DFT results

SnGe2O6 (space group C222, no. 21) by DFT-PBEsol → calculated smallest direct gap 2.553 eV
InAlO3 (space group P6_3/mmc, no. 194), +1% strain along [0001], no Poisson relaxation by PBEsol0 → calculated smallest direct gap 4.888 eV
Sn4S7Se (space group R3m, no. 160), +3.6% biaxial strain parallel to (0001) by DFT-HSE06 → calculated smallest direct gap 1.564 eV
Ge3Si3N8 (space group C2, no. 5), uniaxial strain ∥ [100]: +1.2% by HSE06@PBE → calculated smallest direct gap 4.294 eV
perovskite KMgF3 (space group Pm-3m), +3% uniaxial strain along [110] by GLLB-SC → calculated smallest direct gap 13.05 eV
wurtzite aluminum arsenide, uniaxial strain ∥ [11-20]: -3.6% by GW (G₀W₀@PBE) → calculated smallest direct gap 2.394 eV; vs experiment: unstrained AlAs (F-43m): smallest direct gap = 3.0 eV (298 K)
InGa2P2As (space group P3m1, no. 156), external pressure of 6 GPa by DFT-PBEsol → calculated smallest direct gap 0.534 eV
Pb2Se2VO8Cl (space group P2_1, no. 4), external pressure of 4 GPa by DFT-HSE06 → calculated smallest direct gap 2.213 eV
Ga5Al3N8 (space group Cm, no. 8), +1.2% biaxial strain parallel to (001) by HSE06@PBE → calculated smallest direct gap 3.638 eV
YAl4BN6 (space group P3m1, no. 156), external pressure of 12 GPa by GW (G₀W₀@PBE) → calculated smallest direct gap 3.901 eV
Cd3ZnS4 (space group Pm), on the lattice of Cd3ZnSe4 by HSE06@PBE → calculated smallest direct gap 1.828 eV
K5NaSe3 (space group P-62m) by DFT (LDA) → calculated smallest direct gap 1.074 eV
InGaS2 (space group P-3m1, no. 164), under biaxial strain of +1.5% in the (0001) plane, other dimensions fixed by DFT-PBE → calculated smallest direct gap 0.763 eV
SnSiO4 (space group P21) by HSEsol → calculated smallest direct gap 4.213 eV
Ruddlesden-Popper Ba2PbO4 (space group I4/mmm), +3.6% shear strain between [001] and [110] by HSE06@PBE → calculated smallest direct gap 2.828 eV
Al2PAs (space group R3m, no. 160), +4.5% biaxial strain parallel to (0001) by DFT-PBE → calculated smallest direct gap 1.344 eV
CaBe2CS (space group P3m1), +1.2% biaxial strain in the (0001) plane by DFT-PBE → calculated smallest direct gap 2.350 eV
silica (space group I4_1/amd, no. 141), uniaxial strain ∥ [100]: -0.8% by HSE06@PBE → calculated smallest direct gap 8.601 eV; vs experiment: unstrained SiO2 (P42/mnm): optical gap = 8.75 eV (single crystal, 290 K, optical absorption threshold)
Tl2CsScF6 (space group I4/m, no. 87) by DFT-PBEsol → calculated smallest direct gap 4.154 eV
strontium titanate (space group Pm-3m, no. 221), lattice fixed to that of SrHfO3 by WC → calculated smallest direct gap 1.965 eV; vs experiment: unstrained SrTiO3 (cubic perovskite, Pm-3m): smallest direct gap = 3.75 eV
lead zirconate (space group P4mm, no. 99), lattice fixed to that of PbTiO3 by AM05 → calculated smallest direct gap 2.551 eV
wurtzite CdS (space group P63mc) by HSE06@PBE → calculated smallest direct gap 2.113 eV; vs experiment: band gap = 2.42 eV (hexagonal)
HfSiO4 (space group Cmmm), -1.2% biaxial strain in the (100) plane by GW (G₀W₀@PBE) → calculated smallest direct gap 3.619 eV
PbTiO2Te (space group P4mm, no. 99) by mBJ → calculated smallest direct gap 0.887 eV